Relaxed structures from a DFT study of Au on Mo's site in MoSe2 (P63/mmc)

They can include metastable forms and reference structures, such as a clean host or a free molecule. Learned potentials proposed many of the starting structures, and made any amorphous part.

A periodic cell (AuMo17Se36, charge -2, net moment 3 μB), relaxed in DD-RSH-CAM with forces of up to 0.11 eV/Å left:
54
Lattice="9.916 0 0 4.958 8.5875 0 0 0 13.0926" pbc="T T T"
Se 4.982 0.912 1.534
Se 1.861 0.894 1.563
Se 8.1 0.96 1.582
Se 6.599 3.842 1.646
Se 9.904 3.885 1.635
Se 8.303 6.678 1.594
Se 11.56 6.705 1.593
Se 3.254 3.803 1.679
Se 4.958 6.709 1.659
Au 9.939 1.35 3.262
Mo 3.461 1.819 3.271
Mo 6.461 1.905 3.268
Mo 4.941 4.785 3.269
Mo 8.234 4.854 3.273
Mo 11.52 4.888 3.272
Mo 6.725 7.591 3.268
Mo 9.936 7.643 3.271
Mo 13.143 7.629 3.27
Se 3.255 3.805 4.862
Se 6.598 3.841 4.893
Se 9.903 3.892 4.917
Se 4.958 6.71 4.88
Se 8.301 6.681 4.947
Se 11.56 6.704 4.948
Se 1.855 0.897 4.971
Se 4.987 0.911 5.006
Se 8.106 0.963 4.952
Se 3.306 1.913 8.176
Se 6.612 1.913 8.178
Se 9.918 1.915 8.178
Se 4.956 4.779 8.177
Se 8.265 4.774 8.172
Se 11.567 4.774 8.17
Se 6.611 7.638 8.174
Se 9.915 7.639 8.179
Se 13.218 7.641 8.171
Mo 1.661 0.958 9.816
Mo 4.962 0.965 9.818
Mo 8.267 0.96 9.816
Mo 3.305 3.825 9.816
Mo 6.616 3.828 9.816
Mo 9.92 3.832 9.816
Mo 4.959 6.693 9.816
Mo 8.263 6.683 9.815
Mo 11.575 6.684 9.815
Se 3.304 1.911 11.459
Se 6.614 1.913 11.458
Se 9.918 1.915 11.453
Se 4.956 4.778 11.455
Se 8.264 4.773 11.459
Se 11.567 4.774 11.46
Se 6.611 7.637 11.458
Se 9.916 7.634 11.452
Se 13.218 7.639 11.458

A periodic cell (AuMo17Se36, charge -2, net moment 1 μB), relaxed in DD-RSH-CAM with forces of up to 0.15 eV/Å left:
54
Lattice="9.916 0 0 4.958 8.5875 0 0 0 13.0926" pbc="T T T"
Se 4.982 0.9 1.515
Se 1.834 0.897 1.602
Se 8.134 0.961 1.635
Se 6.599 3.844 1.648
Se 9.907 3.885 1.643
Se 8.305 6.681 1.589
Se 11.542 6.704 1.568
Se 3.262 3.809 1.671
Se 4.956 6.704 1.658
Au 9.931 1.347 3.264
Mo 3.481 1.851 3.269
Mo 6.454 1.91 3.27
Mo 4.942 4.789 3.27
Mo 8.24 4.859 3.273
Mo 11.542 4.907 3.272
Mo 6.725 7.568 3.269
Mo 9.932 7.645 3.27
Mo 13.118 7.586 3.269
Se 1.825 0.902 4.926
Se 8.137 0.966 4.901
Se 3.263 3.809 4.87
Se 6.598 3.844 4.892
Se 9.908 3.893 4.911
Se 4.956 6.705 4.882
Se 4.981 0.899 5.023
Se 8.305 6.684 4.951
Se 11.545 6.707 4.972
Se 3.307 1.915 8.179
Se 6.61 1.916 8.182
Se 9.917 1.917 8.175
Se 4.956 4.778 8.172
Se 8.264 4.774 8.169
Se 11.565 4.774 8.168
Se 6.61 7.635 8.178
Se 9.916 7.636 8.179
Se 13.222 7.64 8.176
Mo 1.658 0.961 9.815
Mo 4.961 0.961 9.817
Mo 8.268 0.964 9.816
Mo 3.307 3.829 9.816
Mo 6.614 3.83 9.817
Mo 9.919 3.831 9.816
Mo 4.96 6.687 9.816
Mo 8.266 6.68 9.816
Mo 11.574 6.682 9.815
Se 3.306 1.915 11.454
Se 6.613 1.915 11.454
Se 9.918 1.915 11.455
Se 4.956 4.778 11.46
Se 8.264 4.773 11.463
Se 11.566 4.774 11.462
Se 6.611 7.636 11.453
Se 9.918 7.633 11.453
Se 13.221 7.638 11.454

A periodic cell (AuMo17Se36, net moment 3 μB), relaxed in DD-RSH-CAM:
54
Lattice="9.916 0 0 4.958 8.5875 0 0 0 13.0926" pbc="T T T"
Se 1.843 0.878 1.557
Se 4.971 0.917 1.561
Se 8.101 0.926 1.564
Se 4.956 6.678 1.635
Se 8.311 6.671 1.598
Se 11.534 6.666 1.607
Se 3.267 3.831 1.674
Se 6.629 3.851 1.664
Se 9.899 3.87 1.699
Au 9.917 1.374 3.161
Mo 3.413 1.876 3.261
Mo 6.502 1.91 3.262
Mo 4.95 4.784 3.277
Mo 8.266 4.865 3.313
Mo 11.543 4.863 3.321
Mo 6.7 7.573 3.251
Mo 9.922 7.642 3.279
Mo 13.151 7.598 3.251
Se 1.754 0.937 4.885
Se 8.186 0.988 4.881
Se 3.29 3.815 4.902
Se 6.613 3.833 4.906
Se 4.956 6.703 4.883
Se 4.968 0.927 4.971
Se 9.904 3.992 5.007
Se 8.283 6.725 4.962
Se 11.567 6.733 4.957
Se 3.305 1.919 8.18
Se 6.612 1.919 8.181
Se 9.917 1.92 8.18
Se 4.957 4.783 8.177
Se 8.262 4.781 8.177
Se 11.568 4.781 8.175
Se 6.609 7.643 8.181
Se 9.916 7.643 8.181
Se 13.223 7.645 8.18
Mo 1.657 0.969 9.818
Mo 4.963 0.968 9.816
Mo 8.27 0.969 9.818
Mo 3.309 3.833 9.815
Mo 6.614 3.834 9.816
Mo 9.92 3.833 9.814
Mo 4.962 6.693 9.817
Mo 8.267 6.69 9.815
Mo 11.574 6.691 9.815
Se 9.917 7.641 11.45
Se 3.307 1.921 11.451
Se 6.611 1.92 11.451
Se 9.917 1.921 11.454
Se 4.956 4.781 11.454
Se 8.264 4.779 11.454
Se 11.567 4.78 11.453
Se 6.611 7.641 11.451
Se 13.221 7.642 11.452

A periodic cell (AuMo17Se36, charge -3), relaxed in HSE06 with forces of up to 0.13 eV/Å left:
54
Lattice="9.916 0 0 4.958 8.5875 0 0 0 13.0926" pbc="T T T"
Se 4.98 0.906 1.51
Se 1.814 0.918 1.642
Se 8.119 0.951 1.647
Se 6.609 3.838 1.648
Se 9.905 3.892 1.63
Se 8.296 6.682 1.601
Se 11.535 6.695 1.578
Se 3.269 3.807 1.666
Se 4.959 6.674 1.656
Au 9.914 1.248 3.294
Mo 3.482 1.857 3.273
Mo 6.432 1.912 3.275
Mo 4.944 4.771 3.272
Mo 8.266 4.848 3.262
Mo 11.54 4.88 3.266
Mo 6.71 7.541 3.279
Mo 13.119 7.538 3.277
Mo 9.919 7.653 3.271
Se 1.83 0.904 4.921
Se 8.098 0.941 4.919
Se 3.264 3.81 4.874
Se 6.618 3.843 4.886
Se 9.908 3.86 4.879
Se 4.958 6.668 4.9
Se 8.303 6.669 4.94
Se 4.974 0.903 5.036
Se 11.53 6.686 4.965
Se 3.306 1.91 8.18
Se 6.612 1.907 8.182
Se 9.918 1.912 8.179
Se 4.957 4.77 8.171
Se 8.264 4.766 8.171
Se 11.563 4.767 8.171
Se 6.607 7.623 8.18
Se 9.916 7.629 8.181
Se 13.221 7.632 8.177
Mo 1.659 0.952 9.817
Mo 4.96 0.956 9.82
Mo 8.269 0.958 9.82
Mo 3.307 3.822 9.819
Mo 6.612 3.821 9.82
Mo 9.916 3.827 9.823
Mo 4.958 6.676 9.82
Mo 8.264 6.672 9.821
Mo 11.573 6.675 9.819
Se 3.305 1.909 11.46
Se 6.612 1.908 11.462
Se 9.92 1.909 11.46
Se 4.957 4.77 11.468
Se 8.26 4.767 11.47
Se 11.565 4.768 11.469
Se 6.608 7.629 11.459
Se 9.917 7.628 11.46
Se 13.22 7.633 11.46

A periodic cell (AuMo17Se36, charge -3), relaxed in DD-RSH-CAM with forces of up to 0.14 eV/Å left:
54
Lattice="9.916 0 0 4.958 8.5875 0 0 0 13.0926" pbc="T T T"
Se 4.978 0.902 1.511
Se 1.803 0.917 1.635
Se 8.127 0.95 1.64
Se 9.9 3.899 1.615
Se 8.302 6.685 1.581
Se 11.532 6.693 1.568
Se 3.267 3.804 1.67
Se 6.616 3.833 1.653
Se 4.959 6.683 1.66
Au 9.913 1.274 3.293
Mo 3.476 1.843 3.273
Mo 6.438 1.891 3.275
Mo 4.947 4.772 3.272
Mo 8.271 4.865 3.263
Mo 11.531 4.882 3.265
Mo 6.737 7.542 3.279
Mo 13.098 7.543 3.277
Mo 9.92 7.648 3.271
Se 1.818 0.904 4.929
Se 8.108 0.939 4.925
Se 3.263 3.807 4.869
Se 6.622 3.836 4.884
Se 9.903 3.869 4.893
Se 4.959 6.678 4.895
Se 4.972 0.899 5.035
Se 8.309 6.672 4.961
Se 11.527 6.682 4.974
Se 3.306 1.909 8.18
Se 6.612 1.908 8.181
Se 9.916 1.911 8.178
Se 4.956 4.77 8.171
Se 8.265 4.766 8.169
Se 11.563 4.767 8.169
Se 6.608 7.625 8.179
Se 9.916 7.628 8.181
Se 13.221 7.631 8.177
Mo 1.658 0.953 9.818
Mo 4.96 0.957 9.82
Mo 8.268 0.957 9.82
Mo 3.305 3.821 9.819
Mo 6.613 3.822 9.82
Mo 9.916 3.825 9.822
Mo 4.959 6.676 9.82
Mo 8.263 6.671 9.82
Mo 11.574 6.673 9.82
Se 3.304 1.909 11.46
Se 6.612 1.908 11.461
Se 9.918 1.908 11.461
Se 4.956 4.769 11.468
Se 8.262 4.766 11.472
Se 11.565 4.767 11.47
Se 6.609 7.628 11.46
Se 9.917 7.627 11.459
Se 13.221 7.631 11.461
